Calculated properties

Within PBEsol, tetragonal Rb₂PtF₄Cl₂ (space group I4/mmm) (remark: without LO-TO splitting) is found to have a top optical phonon of 557 cm-1.

Within PBEsol, tetragonal Sc₂Se (space group I4/mmm) (remark: without LO-TO splitting) is found to have a top optical phonon of 295 cm-1.

Within PBEsol, rhombohedral W₂CoIr₃ (space group R3̄m) (remark: not the ground state) is found to have an elastic constant C13 of 203.3 GPa, an elastic constant C33 of 607.6 GPa, an elastic constant C44 of 128.3 GPa, a largest spin moment on one atom of 0.899 μB, a Poisson's ratio (Hill average) of 0.297 and a longitudinal speed of sound in a polycrystal of 5.297 km/s.

monoclinic Sr₄CdHgAs₄ (space group Cm) (+0.5% isotropic strain within the (001) plane) was studied in HSE06, where its lattice constant a equals 17.05 Å, its lattice constant b equals 4.485 Å, its lattice constant c equals 7.626 Å, its density equals 5.487 g/cm³, its mean distance to the nearest neighbour equals 2.890 Å and its shortest distance from Cd to its first shell of neighbours equals 2.705 Å.

Within PBEsol, monoclinic Ba₂CaPbSe₄ (space group P2/m) (using the Ba₂CaPbTe₄ cell parameters) (remark: without LO-TO splitting) is found to have a top optical phonon of 141 cm-1.

HfTiGe2O8 (space group Pmmm) was studied in PBEsol, where its volume equals 10.5 Å³/atom.

Within r2SCAN, ZnAl6SiN8 (space group P-42m) is found to have a volume of 10.4 Å³/atom.

tetragonal Ba₂CoAuN (space group P4/mmm) was studied in LDA, where its energy of formation equals -0.70 eV/atom.

Within r2SCAN, tetragonal YTi₅Al₄ (space group P4/mmm) (using the YSc₅Al₄ cell parameters) is found to have a net moment of 0.57 μB/atom.

PbFCl-type zirconium oxysulfide was studied in HSE06, where its computed smallest direct gap equals 1.616 eV.

orthorhombic Zr₃NiO (space group Cmcm) was studied in MS-B86bl, where its energy of formation equals -1.29 eV/atom.

Within PBEsol, rhombohedral antimony is found to have a volume of 29.9 Å³/atom. When it is measured, the volume is 30.21 Å³/atom (299 K, diffraction).